Computed values

compound; space group; case; method; remark; result; observed
AlAuNiPd3; P-6m2, hexagonal; -; PET-OMat-S (machine-learned potential); -; "elastic tensor component C11 240.5 GPa; elastic tensor component C12 154.5 GPa; elastic tensor component C13 85.63 GPa; elastic tensor component C33 293.6 GPa; elastic tensor component C44 -1.16 GPa"; -
Cu2In2STe3; C2, monoclinic; -; PET-OMat-S (machine-learned potential); -; mean atomic volume 29 Å3/atom; -
Al2Fe6O; Fm-3m, cubic; 120° spin structure; PBEsol; -; theoretical energy band gap 0.0 eV; -
Zr6CBi; R-3; -; HSE06; -; E_f -0.4 eV/atom; -
Mo2Si3; P-4c2; -; SCAN+rVV10; doubtful: it includes the strain energy of another functional's geometry; E_f 0.0 eV/atom; -
AgCu3Pd5; I-4m2, tetragonal; -; PBEsol; doubtful; DOS within ~0.2 eV of E_F 1.347 states/eV per atom; -
SSeW; P3m1, trigonal; P3m1-ordered, unlike-pair fraction 33%; DD-RSH-CAM; -; theoretical energy band gap 1.3 eV; SSeW (R3m): optical gap = 1.84 eV (film, 1 layer, photoluminescence band centre)
Co8CuHf3; R3m, rhombohedral; -; PBEsol; -; "DOS within ~0.4 eV of E_F 1.263 states/eV per atom; spin polarization P close to the Fermi level -32.62 %; maximum local spin moment 0.849 μB"; -